[HSE06] chalcopyrite ZnSnN₂(110) slab, 10.0 Å thick layer: mean distance to the nearest neighbour = 2.005 Å, distance between the film's outermost nuclei = 8.573 Å, shortest distance between two atoms = 1.908 Å
[HISS] hexagonal Sc₃Ru₂IrAl₃ (space group P6̄2m), neutral Ru vacancy, 27-atom simulation cell: density of states within about 0.4 eV of the Fermi level = 0.473 states/eV per atom
[r²SCANh] BaMgF4 (space group Cmc21), Cu substituting for Mg, 1 in 4: computed widest gap near the Fermi level = 3.503 eV, computed gap between filled and empty levels = 3.503 eV, net spin moment of the cell = 1 μB, largest spin moment on one atom = 0.824 μB [experiment: undoped BaMgF4 (Cmc21): optical gap 9.5 eV (absorption onset from transmission and excitation spectra)]
[HSE06] orthorhombic Ag₄Cd₂SiGeS₄Se₄ (space group Amm2): mean distance from Ge to its 4 nearest neighbours = 2.299 Å
[r²SCAN+rVV10] α-K₃NiO₂, neutral K vacancy (4-fold site), 24-atom host supercell, chemical potentials taken from the elemental phases (remark: doubtful: it includes the strain energy of another functional's geometry): formation energy = 1.04 eV
[PBEsol] orthorhombic Ta₄NbGe (space group Amm2): formation energy = -0.13 eV per atom
[SOGGA11] triclinic Zr₂TaSe₆ (space group P1̄), Br-for-Se substitution (next to 2 Ta and 1 Zr), 1 in every 24 substituted (remark: doubtful: it includes the strain energy of another functional's geometry): substitution energy = 0.09 eV
[HSE06+D3(BJ)] orthorhombic ordered SnSe₁.₅Te₀.₅ (space group Pmn2₁), 2D sheet, 2 ML: computed band gap = 0.55 eV
[HSE06] trigonal Na₂Ta₂SeS₃(112̄0) slab (space group P3m1), 6.8 Å thick layer (remark: doubtful: it includes the strain energy of another functional's geometry): surface energy = 1.23 J/m²
[HSEsol] tetragonal Sc₂Au₃Ag (space group P4mm): computed band gap = 0.00 eV
[BEEF-vdW] rhombohedral BaIn₂O₄ (space group R3̄m): computed band gap = 1.12 eV [experiment: BaIn2O4 (monoclinic, P21/c): band gap 2.8 eV (powder, diffuse reflectance)]
[r2SCAN] trigonal BaMgZn₂Al₂ (space group P3̄m1), neutral Al vacancy, 24-atom simulation cell: mean outward shift of the defect site's first shell of neighbours = 0.068 Å, largest shift of a host atom = 0.116 Å
[HSE06] monoclinic Pb₂SnBr₆ (space group C2/m): computed band gap = 2.78 eV
[HSE06] orthorhombic CuGe₂P₃(100) slab (space group Imm2), 7.6 Å thick layer: computed smallest direct gap = 0.408 eV [experiment: bulk CuGe2P3 (E1, F-43m): optical gap 0.9 eV (powder, 300 K, diffuse reflection)]
[PET-OMat-S (machine-learned potential)] orthorhombic ordered Sc₀.₇₅In₀.₂₅N(100) slab (space group Pmmn), 8.0 Å thick layer: surface energy = 2.33 J/m²
[HSE06] orthorhombic Cd₄Hg₂S₅Te (space group C222), neutral F at an interstitial site, 24-atom host supercell, chemical potentials taken from the elemental phases (remark: doubtful: it includes the strain energy of another functional's geometry): formation energy = -1.08 eV
[PBEsol] MoPt₃Pd₃, thin (0001)-oriented layer, ca. 9 Å thick, in the ordered crystal's own setting, outermost Pd sites occupied by Ni: mean distance to the nearest neighbour = 2.609 Å, height between the outermost atoms = 6.681 Å, distance from a replaced site to the nearest atom of the rest of the film = 2.569 Å
[HSEsol] Ga5As2Sb3 (space group I-4m2), (100) surface, 6.3 Å film: computed band gap = 0.46 eV
[AM05] ZrTiSe₂Te₂, P-for-Te substitution (site 4 of 4) in a sheet, 1 in every 12 substituted (remark: doubtful: it includes the strain energy of another functional's geometry): substitution energy = 0.83 eV
[r2SCAN] hexagonal WC, Se-for-C substitution, 1 in every 18 substituted: density of states within about 0.4 eV of the Fermi level = 0.112 states/eV per atom
[PBEsol] tetragonal Pt₂CuIn(100) slab (space group I4/mmm), 8.1 Å thick layer: work function = 4.82 eV
[SevenNet-l3i5 (machine-learned potential)] tetragonal Sr₂TiO₃F₂ (space group P4/nmm): elastic constant C44 = 28.38 GPa, Poisson's ratio (Hill average) = 0.327, longitudinal speed of sound in a polycrystal = 5.553 km/s, transverse speed of sound in a polycrystal = 2.816 km/s, elastic Debye temperature = 385.3 K
[r2SCAN] monoclinic PbSnTe₂ (space group C2/m): computed band gap = 0.44 eV
[PBEsol] tetragonal ordered Mg₀.₄Zn₀.₆Se (space group I4̄m2): formation energy = -0.87 eV per atom
[PBEsol] zinc-blende HgSe, Sn-for-Se substitution, 25% Sn doping (remark: doubtful): net spin moment of the cell = 0.464 μB, largest spin moment on one atom = 0.082 μB
[PBEsol] orthorhombic Fe₈Co₇Ni (space group Fmmm): density of states within about 0.4 eV of the Fermi level = 0.932 states/eV per atom, spin polarisation near the Fermi level = -66.00 %, largest spin moment on one atom = 2.732 μB
[HISS] CoCl3 (space group P-31m), sheet, 2 layers: computed smallest direct gap = 4.065 eV
[PBEsol] tetragonal CaPdAlSi₂ (space group I4̄m2): formation energy = -0.67 eV per atom
[r2SCAN] tetragonal La₄AgZn₃ (space group P4/mmm), Y-for-La substitution (next to 4 Ag, 6 La and 4 Zn), 1 in every 16 substituted: density of states within about 0.4 eV of the Fermi level = 0.904 states/eV per atom
[PBEsol] PtTe, (101) film, about 14 Å thick, with Se for the outermost Te: electron affinity = 5.08 eV
[r²SCAN+D3(BJ)] trigonal Cd₃Hg₂ZnS₆ (space group P3m1), neutral Cd vacancy (site 2 of 3), 48-atom host supercell, chemical potentials taken from the elemental phases (remark: doubtful): formation energy = 4.06 eV
[r²SCAN+rVV10] cubic NiBiSe(001) slab (space group P2₁3), 6.1 Å thick layer: electron affinity = 4.47 eV